Calculated properties

## GdIn3 (Pm-3m)
r2SCANh results
unit-cell parameter a: 4.632 Å
lab value: a = 4.607 Å (single crystal, 295 K, X-ray diffraction)

## Ba2BiInSe5 (Cmc21, No. 36)
BEEF-vdW results
unit-cell parameter a: 4.394 Å
b: 19.596 Å
unit-cell edge length c: 13.473 Å
lab value: a = 4.328, b = 19.117, c = 13.181 Å (293 K, diffraction, on the paper's own axes)

## otavite (CdCO3) (R-3c)
vdW-DF2 results
unit-cell parameter a: 5.067 Å
unit-cell edge length c: 16.705 Å
lab value: a = 4.96, c = 16.33 Å (G0_1 type)

## AuGa2 (Fm-3m, No. 225)
OFR2 results
unit-cell parameter a: 6.072 Å
lab value: a = 6.08 Å (fluorite, 298 K)

## RbAg2SbS4 (P3221, No. 154)
AM05 results
unit-cell parameter a: 6.635 Å
unit-cell edge length c: 16.653 Å
lab value: a = 6.63, c = 16.7 Å (diffraction)

## C15 ZrV2
rVV10 results
unit-cell parameter a: 7.387 Å
lab value: a = 7.439 Å (C15)

## rock-salt CsF (Fm-3m)
revTPSS results
unit-cell parameter a: 6.064 Å
lab value: a = 6.01 Å (cF8)

## LiGdF4 (I41/a)
HSEsol results
unit-cell parameter a: 5.182 Å
unit-cell edge length c: 10.872 Å

## AgCd2GaS4 (Pmn21)
B3LYP results
unit-cell parameter a: 8.336 Å
b: 7.058 Å
unit-cell edge length c: 6.745 Å
lab value: a = 8.139, b = 6.939, c = 6.601 Å (on the paper's own axes)

## CsBiGeS4 (P21/c, No. 14)
HSEsol results
unit-cell parameter a: 6.569 Å
b: 6.844 Å
unit-cell edge length c: 19.144 Å
unit-cell angle β: 112.52 deg

## α-manganese monoarsenide (P63/mmc, No. 194)
PBE+U results
unit-cell parameter a: 3.871 Å
unit-cell edge length c: 6.071 Å
lab value: a = 3.724, c = 5.706 Å (α, NiAs type)

## ε-tellurium(IV) iodide
revPBE+D3 results
unit-cell parameter a: 16.655 Å
unit-cell edge length c: 11.584 Å
lab value: a = 16.12, c = 11.2 Å (tetragonal, X-ray diffraction)

## V6O13 (hexavanadium tridecaoxide) (C2/m, No. 12)
vdW-DF-cx results
unit-cell parameter a: 11.827 Å
b: 3.669 Å
unit-cell edge length c: 10.075 Å
unit-cell angle β: 100.71 deg
lab value: a = 11.922, b = 3.68, c = 10.138 Å (on the paper's own axes)

## In4Se3 (tetraindium triselenide) (Pnnm, No. 58)
HSE06+D3 results
unit-cell parameter a: 12.188 Å
b: 14.928 Å
unit-cell edge length c: 4.072 Å
lab value: a = 15.29, b = 12.307, c = 4.081 Å (orthorhombic layered, powder XRD, on the paper's own axes)

## ErPO4 (I41/amd)
vdW-DF-cx results
unit-cell parameter a: 6.836 Å
unit-cell edge length c: 5.982 Å
lab value: a = 6.863, c = 6.007 Å (zircon)

## cubic vanadium(III) nitride
r2SCAN+D3 results
unit-cell parameter a: 4.128 Å
lab value: a = 4.14 Å (cF8)

## SrMgSnSe4 (Fdd2, No. 43)
r2SCAN0 results
unit-cell parameter a: 21.904 Å
b: 22.058 Å
unit-cell edge length c: 13.444 Å
lab value: a = 21.76, b = 21.858, c = 13.406 Å (293 K, diffraction, on the paper's own axes)

## Ga4SnSe7 (Pc, No. 7)
HSE06 results
unit-cell parameter a: 7.665 Å
b: 6.777 Å
unit-cell edge length c: 13.212 Å
unit-cell angle β: 106.18 deg
lab value: a = 7.577, b = 6.666, c = 13.023 Å (293 K, X-ray diffraction, on the paper's own axes)

## BaZnOS (barium zinc oxysulfide) (Cmcm, No. 63)
BEEF-vdW results
unit-cell parameter a: 3.986 Å
b: 13.138 Å
unit-cell edge length c: 6.196 Å
lab value: a = 3.962, b = 12.854, c = 6.117 Å (240 K, diffraction, on the paper's own axes)

## NdIr2 (Fd-3m, No. 227)
PBE0 results
unit-cell parameter a: 7.624 Å
lab value: a = 7.605 Å (diffraction)

## K3CdB5O10 (P21/c, No. 14)
PBE+D3 results
unit-cell parameter a: 7.552 Å
b: 19.245 Å
unit-cell edge length c: 8.411 Å
unit-cell angle β: 119.18 deg

## Na2SrGeS4 (R3c, No. 161)
BLYP results
unit-cell parameter a: 24.334 Å
unit-cell edge length c: 7.142 Å
lab value: a = 23.543, c = 6.946 Å (296 K, diffraction)

## SiI4 (Pa-3)
HSE06 results
unit-cell parameter a: 12.967 Å
lab value: a = 12.01 Å (cubic)

## Ba4Ag3Ge20 (Pm-3n, No. 223)
r2SCAN+D4 results
unit-cell parameter a: 10.896 Å
lab value: a = 10.84 Å (diffraction)